DFT results

With GGA-PBEsol, we obtain for orthorhombic bismuth antimonate (BiSbO4) [Cmmm] a calculated band gap of 0.81 eV. With SevenNet-0 (machine-learned potential), we obtain for tetragonal Ba3NbTi2O9 [P4/mmm] a V/N of 13.6 A^3/atom. With GGA-PBE, we obtain for orthorhombic lutetium scandium oxide (LuScO3) [Pnma] (at the lattice parameters of GdScO3) a calculated band gap of 4.37 eV. Calculations on niccolite (nickel monoarsenide) (at a pressure of 2.5 GPa) with PET-MAD-S 1.6 (machine-learned potential) (remark: without LO-TO splitting) yield a highest Γ-point phonon frequency of 306 cm^-1. Calculations on PbRu3O8 [Cmmm] (-0.5% biaxial strain in the (001) plane) with GGA-PBE yield an electronic density of states near the Fermi level (within about 0.4 eV) of 0.613 states/eV per atom, an E_strained − E_unstrained of 0.524 meV atom⁻¹ and a ⟨σ∥⟩ (tension positive) of -1.260 GPa. With MACE-MPA-0 (machine-learned potential), we obtain for cubic ordered GaSb0.25As0.75 [P-43m] (at the lattice parameters of In4SbAs3) a bulk modulus K of 20 GPa. With PET-OMAD-S+D3(BJ) (machine-learned potential), we obtain for t-elemental selenium (remark: doubtful: it relaxed to a cell whose proportions differ from the given one's by over 8%) a V/N of 22.4 A^3/atom. When it is measured, the volume is 27.10 Å³/atom (diffraction). Calculations on wurtzite SiGe [P63mc] (-3.6% uniaxial strain along [0001], other dimensions held) with GGA-PBE yield an E_strained − E_unstrained of 16.96 meV atom⁻¹ and a stress along the uniaxial loading direction (positive for tension) of -7.057 GPa.